Bi₂O₆Sr in P3̄1m, no. 162, ε_[0001] = +1.5%, uniaxial | PBEsol | mean atomic volume 16.2 Å^3/atom [measured: unstrained Bi2O6Sr (P-31m): volume 15.77 Å³/atom (diffraction)]
Pb2ZnN2 in I4/mmm, at 2.5 GPa | PET-OMAD-S (machine-learned potential) | mean atomic volume 17.3 Å^3/atom
manganese metasilicate in R3̄, no. 148 | rigid-ion Morse (force field) | mean atomic volume 9.8 Å^3/atom [measured: MnSiO3 (P-1): volume 11.50 Å³/atom (diffraction)]
Gd2NiPtO6 in P21/c | PBE+U | mean atomic volume 12.1 Å^3/atom
TiTaRu2 in P4/mmm, +0.5% biaxial strain in the (001) plane | r²SCAN | mean atomic volume 15.1 Å^3/atom
Li₄NiO₇Si₂ in Cc, no. 9 | PBE+U | mean atomic volume 10.3 Å^3/atom
WZrS3Se in P3m1, +1.2% biaxial strain in the (0001) plane | r2SCAN+D3(BJ) | mean atomic volume 21.1 Å^3/atom
paraelectric lead bismuth niobate | MACE-MPA-0+D3(BJ) (machine-learned potential) | mean atomic volume 13.8 Å^3/atom [measured: volume 13.78 Å³/atom (diffraction)]
EuMg in Pm3̄m, no. 221, ε_[001] = -2%, uniaxial | PET-OMat-S (machine-learned potential) | mean atomic volume 31.9 Å^3/atom
Al₄As₃P in Pmm2, no. 25, +3% isotropic strain within the (001) plane | PBEsol | mean atomic volume 22.9 Å^3/atom
MgOP₄Y₄ in P4̄3m, no. 215 | MACE-MPA-0 (machine-learned potential) | mean atomic volume 21.7 Å^3/atom
GeHfPd in P4/nmm, no. 129 | PET-OMAD-S (machine-learned potential) | mean atomic volume 17.6 Å^3/atom
S₃SeZn₄ in P3m1, no. 156, ε_[112̄0] = -1%, uniaxial | PET-OMat-S (machine-learned potential) | mean atomic volume 20.9 Å^3/atom
SiGe in Pmma, +3% biaxial strain in the (010) plane | GFN1-xTB (tight binding) | mean atomic volume 24.1 Å^3/atom
AsIn₂P in Cm, no. 8, -0.8% isotropic strain within the (001) plane | PBEsol | mean atomic volume 26.5 Å^3/atom
alpha-MnTe in P63/mmc | PET-OMat-S (machine-learned potential) (remark: doubtful: it relaxed to a cell whose proportions differ from the given one's by over 8%) | mean atomic volume 23.3 Å^3/atom [measured: volume 25.08 Å³/atom (diffraction)]